[HSE06 hybrid DFT] SnSr₂O₄ [P2₁/m, monoclinic], 4 GPa: calculated smallest direct gap = 4.263 eV; vs measured: SnSr2O4 (Cmce) at ambient pressure: optical gap = 4.6 eV (roughly, at an unstated temperature, by optical absorption)
[PET-OMat-S (machine-learned potential)] SnCuAgTi [F-43m, cubic] (remark: without LO-TO splitting): highest zone-center phonon frequency = 162 cm-1
[SevenNet-0 (machine-learned potential)] CaAlAsO [P63mc]: shear modulus (Hill average) = 30.29 GPa, Young's modulus (Hill average) = 76.70 GPa, elastic constant C11 = 97.45 GPa, elastic constant C12 = 34.75 GPa, elastic constant C13 = 32.80 GPa, elastic constant C33 = 96.34 GPa
[GGA-PBEsol] TiBaO₃ [R-3, rhombohedral], at the lattice parameters of BaZrO₃: lowest optical phonon at the zone centre (negative if imaginary) = 77.87 cm⁻¹, mean electronic relative permittivity = 4.680, long-wavelength refractive index (mean over directions) = 2.163, birefringence (extraordinary less ordinary index) = -0.261; vs measured: unstrained TiBaO3 (P4mm): electronic permittivity = 5.4, size of the birefringence = 0.064 (single crystal, at 600 nm); unstrained TiBaO3 (perovskite): refractive index = 2.4 (single crystal, n0)
[GGA-PBEsol] Zn₄BeS₃Se₂ [R3m, rhombohedral]: mean electron effective mass = 0.16 m_e
[DFT-LDA] Ga₅As₃Se₃ [Pmm2, orthorhombic] (remark: doubtful: it includes the strain energy of another functional's geometry): formation energy = -0.4 eV/atom
[WC] Mo₅Ta [P2/m, monoclinic], under uniaxial strain of +2% in the [100] direction, other dimensions fixed: calculated band gap = 0.0 eV
[HISS] CrTaSiC₃ [P3m1, trigonal], at the lattice parameters of TaMoSiC₃: net magnetic moment = 0.5 μB/atom
[r²SCAN+SOC] AlZn₂Ag [I-4m2, tetragonal]: density of states within about 0.2 eV of the Fermi level = 0.292 states/eV per atom, mean Fermi velocity = 11.98 10⁵ m/s
[PET-OMat-S (machine-learned potential)] Ni₅GeGa [P4/mmm, tetragonal]: elastic constant C44 = 96.53 GPa, Poisson's ratio (Hill average) = 0.342, longitudinal speed of sound in a polycrystal = 5.283 km/s, transverse speed of sound in a polycrystal = 2.591 km/s, elastic Debye temperature = 374.5 K
[r2SCAN meta-GGA] Zn₄MgS₃Te₂ [I-4m2, tetragonal]: formation energy = -0.8 eV/atom
[r2SCAN meta-GGA] KNaSnF6 [P312], on the lattice of KNaTiF6: calculated band gap = 6.6 eV
[GGA-PBEsol] CdZn4SeTe4 [R3m], +2.4% biaxial strain in the (10-10) plane (remark: without LO-TO splitting): highest zone-center phonon frequency = 209 cm-1
[BLYP] BaPdGe3 [Fmm2]: volume = 24 Å³/atom
[HSE06 hybrid DFT] TiHfGe [I4/mmm, tetragonal] (remark: without LO-TO splitting): highest zone-center phonon frequency = 340 cm-1
[rVV10] SnCl₂ [P2₁2₁2₁, orthorhombic], at the lattice parameters of GeCl₂: lowest optical phonon at the zone centre (negative if imaginary) = 37.64 cm⁻¹